First-principles data

crystal & symmetry & case & method & result & expt. \\
\hline
EuPtGe3 & I4mm & - & PET-OMat-S (machine-learned potential) & average volume per atom 20.5 Å3/atom & volume = 20.05 Å³/atom (293 K, diffraction) \\
Rh7Ni2 & P-31m & - & r²SCAN & polycrystalline transverse sound velocity 3.386 km s⁻¹; Θ$_{D}$ (elastic) 474.8 K & - \\
Ni$_{3}$Sb$_{2}$ & Ibam & under biaxial strain of +2% in the (001) plane & HISS & theoretical E$_{gap}$ 0.00 eV & - \\
LaRu$_{2}$CP & Cmcm & - & SevenNet-0 (machine-learned potential) & Hill-averaged shear modulus G$_{H}$ 29.46 GPa; Young's modulus E in the Hill approximation 83.54 GPa; Poisson's ratio from the Hill-averaged bulk and shear moduli 0.418; longitudinal wave velocity of the polycrystalline aggregate 5.081 km s⁻¹; polycrystalline transverse sound velocity 1.911 km s⁻¹; Θ$_{D}$ (elastic) 257.2 K & - \\